Calculated properties

rhombohedral InAl₂B₂As₅ (space group R3m, no. 160) by DFT-PBEsol (remark: without LO-TO splitting) => top zone-centre optical mode 621 cm⁻¹
NbV2C (space group Cmcm) by PET-OMat-S (machine-learned potential) (remark: without LO-TO splitting) => top zone-centre optical mode 533 cm⁻¹
tetragonal LuSb₂O₄Cl (space group P4/mmm, no. 123) by DFT (r2SCAN) (remark: without LO-TO splitting) => top zone-centre optical mode 577 cm⁻¹
Li2BiSbSe4 (space group P2/m) by DFT-PBEsol (remark: without LO-TO splitting) => top zone-centre optical mode 239 cm⁻¹
CuAu-ordered GaAlN₂, sheared by +1.12% between the [100] and [001] axes by PET-OMAD-S (machine-learned potential) (remark: without LO-TO splitting) => top zone-centre optical mode 679 cm⁻¹
monoclinic ZrTeSe₄ (space group C2/m, no. 12) by PET-OMat-S+D3(BJ) (machine-learned potential) (remark: without LO-TO splitting) => top zone-centre optical mode 237 cm⁻¹
tetragonal Cs₂GeCl₅I (space group I4mm, no. 107), (110)-plane biaxial strain: +0.75% by DFT (r2SCAN) (remark: without LO-TO splitting) => top zone-centre optical mode 297 cm⁻¹
B1 zinc(II) oxide by PBEsol+D4 (remark: without LO-TO splitting) => top zone-centre optical mode 243 cm⁻¹; vs expt.: ZnO (P63mc): highest zone-centre phonon 551.7 cm⁻¹ (single crystal, 10 K, inelastic neutron scattering)